Tl2FeGaSe4 (P-4m2, tetragonal); r2SCAN+rVV10; largest atomic moment 3.41 μB; magnetisation 0.00 T; lead of parallel spins over the best other order -459 meV per magnetic atom
Sr3Rh2Ge2 (I4/mmm, tetragonal); r²SCAN; largest atomic moment 0.09 μB; magnetisation 0.04 T; size of the spin polarisation at Fermi level 19 %; lead of parallel spins over the best other order 25 meV per magnetic atom
Nb2Ir2SnSb (P-4m2, tetragonal); r²SCAN; largest atomic moment 0.39 μB; magnetisation 0.09 T; size of the spin polarisation at Fermi level 82 %; lead of parallel spins over the best other order 12 meV per magnetic atom
YFeSi2 (P2_1/m, monoclinic); r²SCAN; largest atomic moment 0.53 μB; magnetisation 0.00 T; size of the spin polarisation at Fermi level 0.0 %; lead of parallel spins over the best other order -401 meV per magnetic atom
ThSb (Pm-3m, cubic); r²SCAN; largest atomic moment 0.36 μB; magnetisation 0.14 T; size of the spin polarisation at Fermi level 1 %
ZrNi3B2 (P6/mmm, hexagonal); r²SCAN; largest atomic moment 0.33 μB; magnetisation 0.28 T; size of the spin polarisation at Fermi level 34 %; lead of parallel spins over the best other order 7.5 meV per magnetic atom
LaNiBH (P4/nmm, tetragonal); r2SCAN+rVV10 (remark: the magnetic order is undecided); largest atomic moment 0.24 μB; magnetisation 0.06 T; size of the spin polarisation at Fermi level 7 %; lead of parallel spins over the best other order 1 meV per magnetic atom
chalcopyrite CuFeS2; HSE; largest atomic moment 3.70 μB; magnetisation 0.00 T [measured: ordered moment 3.85 μB (chalcopyrite, tetragonal, for Fe, powder neutron diffraction)]
Co2AsO6 (P312, trigonal); r²SCAN; largest atomic moment 2.89 μB; magnetisation 0.70 T; size of the spin polarisation at Fermi level 100 %; lead of parallel spins over the best other order 5 meV per magnetic atom
HfMnB4 (Cmmm, orthorhombic); GGA-PBE; largest atomic moment 0.67 μB; magnetisation 0.00 T; size of the spin polarisation at Fermi level 0.0 %; lead of parallel spins over the best other order -16 meV per magnetic atom
Y3Mg3RuCl (P4/nmm, tetragonal); r2SCAN+rVV10 (remark: the magnetic order is undecided); largest atomic moment 0.36 μB; magnetisation 0.00 T; size of the spin polarisation at Fermi level 0.0 %; lead of parallel spins over the best other order -1 meV per magnetic atom
MnRhZn2 (Fm-3m, cubic); r²SCAN; largest atomic moment 3.83 μB; magnetisation 0.00 T; size of the spin polarisation at Fermi level 0.0 %; lead of parallel spins over the best other order -53 meV per magnetic atom
Ba2MgGe2 (P4/mbm); r²SCAN; largest atomic moment 0.06 μB; magnetisation 0.03 T; size of the spin polarisation at Fermi level 57 %; lead of parallel spins over the best other order 26 meV per magnetic atom
NaHfSe2 (P6_3/mmc, hexagonal); r2SCAN+rVV10 (remark: the magnetic order is undecided); largest atomic moment 0.37 μB; magnetisation 0.12 T; size of the spin polarisation at Fermi level 34 %; lead of parallel spins over the best other order 1.7 meV per magnetic atom
CuTiS2 (Pm, monoclinic); r2SCAN+rVV10; largest atomic moment 0.78 μB; magnetisation 0.18 T; size of the spin polarisation at Fermi level 99 %; lead of parallel spins over the best other order 8.3 meV per magnetic atom
TlMgTa2O6 (R3, rhombohedral); r²SCAN; largest atomic moment 0.23 μB; magnetisation 0.09 T; size of the spin polarisation at Fermi level 91 %; lead of parallel spins over the best other order 13 meV per magnetic atom
Co2FeO6 (C2/m); r²SCAN (remark: the magnetic order is undecided); largest atomic moment 1.93 μB; magnetisation 0.00 T; size of the spin polarisation at Fermi level 0.0 %; lead of parallel spins over the best other order -2.2 meV per magnetic atom
LaTcPO (P4/nmm, tetragonal); r²SCAN (remark: the magnetic order is undecided); largest atomic moment 0.20 μB; magnetisation 0.00 T; size of the spin polarisation at Fermi level 0.0 %; lead of parallel spins over the best other order 0.0 meV per magnetic atom
KBa (P-3m1, trigonal); r²SCAN; largest atomic moment 0.12 μB; magnetisation 0.01 T; size of the spin polarisation at Fermi level 30 %
LiNiN (Pmc2_1, orthorhombic); r²SCAN; largest atomic moment 0.83 μB; magnetisation 0.00 T; lead of parallel spins over the best other order -93 meV per magnetic atom
Li2CuFeF6 (P1, triclinic); r2SCAN+U; largest atomic moment 3.48 μB; magnetisation 0.00 T; lead of parallel spins over the best other order -6 meV per magnetic atom
Y2ScRuC4 (Immm, orthorhombic); r²SCAN; largest atomic moment 0.10 μB; magnetisation 0.02 T; size of the spin polarisation at Fermi level 2 %; lead of parallel spins over the best other order 1 meV per magnetic atom
MgIrH4 (P4/mmm, tetragonal); r²SCAN (remark: the magnetic order is undecided); largest atomic moment 0.25 μB; magnetisation 0.11 T; size of the spin polarisation at Fermi level 58 %; lead of parallel spins over the best other order 1.6 meV per magnetic atom
Ca2La2Sb3 (I213); r²SCAN; largest atomic moment 0.20 μB; magnetisation 0.05 T; size of the spin polarisation at Fermi level 80 %; lead of parallel spins over the best other order 10 meV per magnetic atom
LaRhAsO (P4/nmm, tetragonal); r²SCAN (remark: the magnetic order is undecided); largest atomic moment 0.24 μB; magnetisation 0.05 T; size of the spin polarisation at Fermi level 39 %; lead of parallel spins over the best other order 0.0 meV per magnetic atom
Co2B (I4/mcm, tetragonal); DFT-LDA; largest atomic moment 0.78 μB; magnetisation 0.73 T; size of the spin polarisation at Fermi level 45 %; lead of parallel spins over the best other order 34 meV per magnetic atom [measured: ordered moment 0.81 μB (single crystal, for Co, magnetometry), saturation moment per atom 0.507 μB (printed per 3d atom)]
L12 FePt3; r²SCAN; largest atomic moment 3.61 μB; magnetisation 0.00 T; size of the spin polarisation at Fermi level 0.0 %; lead of parallel spins over the best other order -36 meV per magnetic atom [measured: ordered moment 3.3 μB (for Fe, in the phase with alternating ferromagnetic (110) sheets, on a bulk sample); Fe0.25Pt0.75 (alloy, Fm-3m): saturation moment per atom 0.94 μB (4.2 K, magnetization)]
Rh2Te3 (P-31m, trigonal); r²SCAN (remark: the magnetic order is undecided); largest atomic moment 0.14 μB; magnetisation 0.02 T; size of the spin polarisation at Fermi level 23 %; lead of parallel spins over the best other order 1.3 meV per magnetic atom
ThCoSb (P6_3mc, hexagonal); r²SCAN (remark: the magnetic order is undecided); largest atomic moment 0.68 μB; magnetisation 0.00 T; size of the spin polarisation at Fermi level 0.0 %; lead of parallel spins over the best other order -3 meV per magnetic atom
CsFeI4 (I-4, tetragonal); r²SCAN; largest atomic moment 3.71 μB; magnetisation 0.00 T; lead of parallel spins over the best other order -16 meV per magnetic atom
La6In2C (Fm-3m); r²SCAN; largest atomic moment 0.06 μB; magnetisation 0.06 T; size of the spin polarisation at Fermi level 13 %
La3Sn (Pm-3n, cubic); r2SCAN+rVV10; largest atomic moment 0.20 μB; magnetisation 0.10 T; size of the spin polarisation at Fermi level 6 %; lead of parallel spins over the best other order 10 meV per magnetic atom